Simulation summary

triclinic C₁₈H₁₀Cl₂O₂S₂ (P1̄, #2), -0.75% [100] uniaxial strain
functional: rVV10
calculated electronic band gap: 1.2 eV
measured: unstrained C18H10Cl2O2S2 (P-1): optical gap = 2.08 eV (295 K, optical spectroscopy)

monoclinic titanium niobium carbide (Ti₃Nb₂C₄) (C2/m, #12), (010) biaxial strain, ε_∥ = -3.6%, ε_⊥ = 0
functional: r2SCAN
average nearest-neighbor distance: 2.072 angstrom
minimum first-shell coordination distance d_min of Nb: 2.111 angstrom
longest Nb–X distance (X = first-shell neighbor): 2.156 angstrom